Simulation summary

1. LiCa$_{2}$ReH$_{6}$ [Fm$\bar{3}$m]: r2SCAN volume 10 Å³/atom
2. TlAgCd$_{2}$Se$_{4}$ [I$\bar{4}$2m]: r2SCAN+rVV10 formation energy -0.5 eV/atom
3. Pb$_{2}$InIBr$_{4}$ [I4/mcm]: r2SCAN+rVV10 formation energy -0.9 eV/atom
4. Bi$_{2}$S$_{3}$ [R$\bar{3}$c]: r2SCAN+rVV10 formation energy -0.4 eV/atom; vs experimental value: Bi2S3 (Pnma): formation enthalpy = -143.1 kJ/mol, or -0.2966 eV/atom (298 K, tabulated standard enthalpy of formation)
5. KIr$_{4}$ZnGaP$_{2}$ [P4/mmm], spin-restricted: r2SCAN density 10.66 g/cm³, cohesive energy 5.02 eV/atom, states at Fermi level 0.28 per eV per atom
6. LiFe$_{4}$HfN$_{5}$ [Cm]: r2SCAN net magnetic moment 0.0 μB/atom
7. Nb$_{2}$AsTe$_{2}$ [R$\bar{3}$m]: r2SCAN+rVV10 density 7.08 g/cm³, cohesive energy 4.85 eV/atom, states at Fermi level 0.551 per eV per atom
8. LaMoBO$_{6}$ [P2$_{1}$]: PBE net magnetic moment 0.0 μB/atom
9. Cs2ThO3 [C2/m]: r2SCAN theoretical band gap 3.5 eV
10. C14 HfOs$_{2}$: PBE bulk modulus 271 GPa
11. CsFeO2 [I-42d], transition: Néel: r2SCAN+U+rVV10 fit to orders, mean field mean-field Néel temperature by the fit to orders 1377 K
12. NbBe4B [P-6m2]: r2SCAN volume 9 Å³/atom
13. Li$_{2}$AgAsSe$_{4}$ [Pmn2$_{1}$]: HSE06 theoretical band gap 2.0 eV
14. Cr$_{5}$Ir$_{2}$Si [Pmm2]: PBE shear modulus 123 GPa, Young's modulus 319 GPa
15. BiMoF6 [Fm-3m]: r2SCAN density 4.35 g/cm³, energy above competing phases 71 meV/atom, cohesive energy 4.18 eV/atom
16. SrMgC$_{4}$ [P4$_{2}$/nnm]: DD-RSH-CAM with spin-orbit coupling theoretical band gap 6.2 eV
17. CoMnVN$_{3}$ [Cc]: r2SCAN net magnetic moment 0.3 μB/atom
18. Ca$_{2}$MgWO$_{6}$ [I4/m]: r2SCAN volume 12 Å³/atom; vs experimental value: Ca2MgWO6 (P21/c): volume = 11.60 Å³/atom (293 K, diffraction)
19. As$_{5}$N$_{2}$S$_{8}$Br$_{5}$ [P1]: r2SCAN+rVV10 density 3.22 g/cm³, cohesive energy 2.88 eV/atom
20. K2Na2PdSe3 [Cmcm]: r2SCAN+rVV10 net magnetic moment 0.0 μB/atom
21. ordered inverse spinel Li$_{2}$FeCl$_{4}$: a test of r2SCAN+U's magnetic order (no splitting calculated) mean altermagnetic splitting in HSE06 0.000 eV
22. lanthanum manganese hydride La2MnH7 [P3m1]: PBE density 4.41 g/cm³, energy above competing phases 39 meV/atom, cohesive energy 3.25 eV/atom
23. KZnCrO3 [R3m]: r2SCAN formation energy -2.0 eV/atom
24. Na2PdH4 [P4/mmm]: DD-r2SCANH with spin-orbit coupling excess of the least direct gap over the band gap by DD-r2SCANH 0.51 eV
25. PbMo6S8 [R-3], compare: mixture: LDA theoretical band gap in LDA 0.00 eV
26. Ba$_{3}$Bi$_{2}$O$_{6}$ [I4/mmm]: r2SCAN formation energy -2.2 eV/atom
27. Ag$_{2}$Se [Pbcm]: mBJ theoretical band gap in mBJ 1.18 eV; vs experimental value: Ag2Se (P212121): band gap = 0.07 eV (approximate)
28. Eu$_{2}$CoSi$_{2}$O$_{7}$ [P$\bar{4}$2$_{1}$m]: r2SCAN+U volume 14 Å³/atom
29. PtIrF$_{8}$ [P$\bar{1}$]: r2SCAN net magnetic moment 0.0 μB/atom
30. LaCu$_{5}$As$_{3}$ [Cmcm]: r2SCAN net magnetic moment 0.0 μB/atom
31. CaEu$_{3}$N$_{2}$H$_{2}$ [Cm]: r2SCAN largest atomic moment 6.60 μB, magnetisation 1.80 T, size of the spin polarisation at Fermi level 100 %, lead of parallel spins over the best other order 23 meV per magnetic atom
32. CaMgAgAu [F-43m]: r2SCAN density 7.28 g/cm³, energy above competing phases 67 meV/atom, cohesive energy 2.99 eV/atom, states at Fermi level 0.42 per eV per atom